Simulation summary

crystal	symmetry	case	theory	remark	result	measured
2H-Ge	-	uniaxially strained by +2.4% along [11-20]	DFT-PBEsol	-	volume 23.3 Å³ per atom	unstrained Ge (Fd-3m): volume 22.63 Å³/atom (298 K, diffraction)
InGaAl3N5	R3m	+2% biaxial strain in the (0001) plane	MACE-MPA-0 (machine-learned potential)	-	volume 12.2 Å³ per atom	-
WMoN2	P3m1	-	DFT (LDA)	-	density of electronic states g(E) within roughly 0.2 eV on either side of the Fermi level 0.335 states/eV per atom	-
BaMnS3	P63/mmc, No. 194	-	DFT-r2SCAN	doubtful: it includes the strain energy of another functional's geometry	ΔE_f -1.46 eV/atom	-
MnFeCr4S8	F-43m, No. 216	uniaxially strained by -1% along [110]	DFT-PBEsol	not the ground state	volume 17.2 Å³ per atom	-
MnPSe3	C2/m, No. 12	-	LDA+U	-	maximum spin magnetic moment on a single atom 4.364 μ_B	MnPSe3 (R-3): ordered moment 4.74 μB (for Mn, 4.2 K, neutron powder diffraction)
Ti2HfCN2	P3m1, No. 156	-	DFT (LDA)	-	ΔE_f -1.77 eV/atom	-
γ-MoC	-	uniaxially strained by +1% along [0001], zero transverse strain	DFT (LDA)	without LO-TO splitting	highest Γ-point phonon frequency 612 cm^-1	-
CuPt-ordered GaAlAs2	-	-	GFN1-xTB (tight binding)	-	minimum optical phonon frequency ω_min at the Γ point (imaginary modes negative) 44.15 cm^-1	-
cubic perovskite CsTlCl3	Fm-3m, No. 225	uniaxially strained by -1.5% along [111]	DFT (LDA)	-	unit-cell parameter a 10.81 angstrom; ρ 4.671 g/cm3; average nearest-neighbor distance ⟨d_NN⟩ 2.838 angstrom; shortest Cs–neighbor distance in the first coordination shell 3.759 angstrom; longest Cs bond length in the first coordination shell 3.851 angstrom; ⟨ε_⊥⟩ 0.677 %	-
Fe2Ag3Cu2Ga	Pmmm, No. 47	-	PET-OMat-S (machine-learned potential)	-	Voigt–Reuss–Hill shear modulus 32.98 GPa; VRH Young's modulus 89.69 GPa	-
SiS2	P21/c, No. 14	under biaxial strain of +1% in the (100) plane	PET-OMAD-S+D3(BJ) (machine-learned potential)	without LO-TO splitting	highest Γ-point phonon frequency 594 cm^-1	unstrained SiS2 (bulk chain structure of edge-sharing tetrahedra, Ibam): highest zone-centre phonon 630 cm⁻¹ (Raman)
NbVO5	Pnma, No. 62	+3.6% biaxial strain in (001), no Poisson relaxation	DFT-PBEsol	-	average nearest-neighbor distance ⟨d_NN⟩ 1.789 angstrom; shortest V–neighbor distance in the first coordination shell 1.697 angstrom; longest V bond length in the first coordination shell 1.807 angstrom	-
HfZr3Mo2N6	P-3m1, No. 164	-	WC	-	density of electronic states g(E) within roughly 0.4 eV on either side of the Fermi level 0.420 states/eV per atom	-
Sc2GeSi	Amm2, No. 38	+1% biaxial strain in (001), no Poisson relaxation	MACE-MPA-0 (machine-learned potential)	-	strain energy 2.730 meV per atom; mean biaxial stress (tension positive) 2.291 GPa	-
gamma-TiAl	P4/mmm, No. 123	3 GPa	PET-OMAD-S (machine-learned potential)	-	volume 15.4 Å³ per atom	-
Mg4As2O9	P-3c1, No. 165	P-3c1-ordered, unlike-pair fraction 50%	DFT-r2SCAN	doubtful: it includes the strain energy of another functional's geometry	ΔE_f -2.26 eV/atom	-
Tm4Ni2C5	Pmm2, No. 25	-	DFT-PBE	-	volume 13.6 Å³ per atom	-
AlNbO4	Imm2, No. 44	under biaxial strain of +3% in the (001) plane	DFT-PBE	doubtful	directionally averaged hole effective mass (harmonic mean) 3.288 m_0	-
Ti3SnS8	-	two-dimensional crystal	DFT-PBEsol	-	E_vac − E_F 6.02 eV	-
rutile-type CaBr2	P42/mnm, No. 136	uniaxially strained by +1% along [110]	MACE-MPA-0 (machine-learned potential)	-	volume 34.9 Å³ per atom	unstrained CaBr2 (Pnnm): volume 32.74 Å³/atom (diffraction)
MnZnTe2	Cm, No. 8	-	DFT-PBEsol	-	maximum spin magnetic moment on a single atom 3.946 μ_B	-
Eu2CrMnBi4	Imm2, No. 44	-	DFT-PBE	-	volume 28.1 Å³ per atom	-
WFe	Cmmm, No. 65	uniaxially strained by -2% along [001]	DFT-PBEsol	-	magnetization M 0.00 μB per atom	-
Rb2Au2I5Cl	Cm, No. 8	under biaxial strain of -3% in the (100) plane	DFT-r2SCAN	doubtful	directionally averaged hole effective mass (harmonic mean) 0.255 m_0	-
Cd2I3Cl	R-3m	+0.8% biaxial strain in the (0001) plane	PBE+D3(BJ)	-	minimum optical phonon frequency ω_min at the Γ point (imaginary modes negative) 36.56 cm^-1; ε_∞ (isotropic average) 4.741; direction-averaged n(0) 2.177	-
Fe5Co6Pt2Ni	P4mm	-	DFT-r2SCAN	-	calculated VBM–CBM gap 0.00 eV	-
Hf2S3Se	-	sheet	DFT-r2SCAN	-	VBM depth below vacuum 6.38 eV	-
CoAg2Cu5	P3m1, No. 156	uniaxially strained by -1.5% along [1-100]	DFT-PBE	-	density of electronic states g(E) within roughly 0.2 eV on either side of the Fermi level 0.489 states/eV per atom; spin polarization P close to the Fermi level -36.29 %; maximum spin magnetic moment on a single atom 1.726 μ_B; strain energy 1.319 meV per atom; σ (uniaxial, tension positive) -1.994 GPa	-
TaVO5	Pmc21, No. 26	-	DFT (LDA)	doubtful: it includes the strain energy of another functional's geometry	ΔE_f -2.98 eV/atom	-
InTe	C2/m	-	PBE+D3(BJ)	-	bulk modulus B 31 GPa	InTe (I4/mcm): bulk modulus 28.7 GPa (high-pressure diffraction)
ScNbO4	P-4m2	-	GW (G0W0 from PBE)	-	calculated smallest direct gap 3.293 eV	ScNbO4 (monoclinic wolframite-type, P2/c): band gap 4.8 eV (powder, UV-vis diffuse reflectance)